First-principles data

At the MEAM (force field) level, MnFe2Ni3 (space group Pmma) (+1.5% axial strain along [001] at fixed cross-section) shows a strain-induced change in total energy of 2.158 meV per atom and a uniaxial stress σ (positive in tension) of 3.926 GPa. According to PET-OMat-S (machine-learned potential), MnTaC2 (space group Amm2) (remark: without LO-TO splitting) has an ω_max(Γ) of 765 cm⁻¹. According to PBE0@PBE, HfSnO4 (space group Cmmm) (+1% uniaxial strain along [001]) has a theoretical band gap Eg of 4.6 eV. According to PBEsol, α-cristobalite silicon dioxide has an a-axis length of 5.047 Å, a D_calc of 2.226 g/cm^3 and an average distance from each atom to its closest neighbor of 1.620 Å. As measured, it has a = 4.97, c = 6.94 Å (low-cristobalite) and a density of 2.26 g/cm³ (cristobalite, X-ray density, phase in fly ash sintered at 1200 C, X-ray diffraction). According to MEAM (force field), Fe3Co2Mn (space group P-3m1) (+1.5% (0001) biaxial strain) has a strain-induced change in total energy of 6.645 meV per atom and an average of the two in-plane principal stresses (tension taken as positive) of 5.913 GPa. According to PBE+U, CaGdNi8B2 (space group P6/mmm) has an enthalpy of formation of -0.4 eV atom⁻¹. According to r2SCAN, an atomically thin sheet of SnGeBi4Se8 (-1.2% in-plane biaxial strain) has a strain-induced change in total energy of 2.284 meV per atom and an average in-plane stress σ2D (+ tensile, − compressive) of -1.379 N/m. According to PBE, Sr2ZrTiO6 (space group P4/mmm) (at p = 5 GPa) has a theoretical Eg^dir of 2.522 eV. At the PBE level, SbInS2Te (space group Imm2) shows a theoretical band gap Eg of 0.3 eV. At the PBE level, InAl2GaS6 (space group Cm) shows a V/N of 23 Å3/atom. According to LDA, cupric chloride (CuCl2) (space group Pnnm) (-3% (010) biaxial strain) (remark: doubtful) has a V/N of 19 Å3/atom. Measurements on unstrained CuCl2 (C2/m) find a volume of 21.92 Å³/atom (diffraction). According to PBE, KBaHfBiO6 (space group F-43m) (at p = 12 GPa) has a V/N of 14 Å3/atom. According to PBEsol, AuCu3-type ScPd3 has a V/N of 15 Å3/atom. In experiments on ScPd3 (Pm-3m), the volume is 15.50 Å³/atom (diffraction). According to PET-OMat-S (machine-learned potential), Cu4InBi (space group P-6m2) has an enthalpy of formation of 0.2 eV atom⁻¹. At the PET-MAD-S 1.6 (machine-learned potential) level, LaSc2S4I (space group P4/mmm) shows a polycrystalline shear modulus in the Voigt-Reuss-Hill approximation of 8.29 GPa, an aggregate Young's modulus Y (VRH) of 23.58 GPa, an elastic stiffness constant C11 of 77.51 GPa, an elastic stiffness constant C12 of 57.24 GPa, an elastic stiffness constant C13 of 29.70 GPa and an elastic stiffness constant C33 of 72.15 GPa. According to LDA, PbSnS2 (space group R-3m) has a lowest optical phonon frequency at Γ (imaginary shown as negative) of 54.96 cm⁻¹. At the rSCAN level, an atomically thin sheet of W2S3Se (+2% in-plane biaxial strain) (remark: doubtful) shows an ionization potential of 5.9 eV. According to PBE, manganese nickel nitride (Mn3NiN) (space group Pm-3m) (uniaxially strained by +0.75% along [001]) has a net magnetic moment μ of 1.5 μB per atom. According to PET-MAD-S 1.6 (machine-learned potential), Mg3Al4 (space group C2/m) (+1% (001) biaxial strain) has a V/N of 19 Å3/atom. According to MACE-MPA-0 (machine-learned potential), CrB-type yttrium monosilicide (-2.4% (100) biaxial strain) has a V/N of 21 Å3/atom. At the PBE level, In4Ga4P5As3 (space group P1) shows a D_calc of 4.711 g/cm^3, an average distance from each atom to its closest neighbor of 2.470 Å, an a-axis length of 7.143 Å, a unit cell dimension b of 8.214 Å and a c-axis length of 8.240 Å. At the LDA level, CoNiSi (space group F-43m) shows an a-axis length of 5.236 Å, a D_calc of 6.744 g/cm^3 and an average distance from each atom to its closest neighbor of 2.267 Å. At the PBEsol level, ScGaO3 (space group R3c) (constrained to the ScAlO3 lattice) shows a low-frequency dielectric constant of 14. At the PBE level, YHf2Ta (space group Pmm2) (-0.8% (001) biaxial strain) shows a mean density of states in a window of roughly ±0.2 eV centred on EF of 0.987 states/eV per atom, a strain-induced change in total energy of 1.709 meV per atom and an average of the two in-plane principal stresses (tension taken as positive) of -1.448 GPa.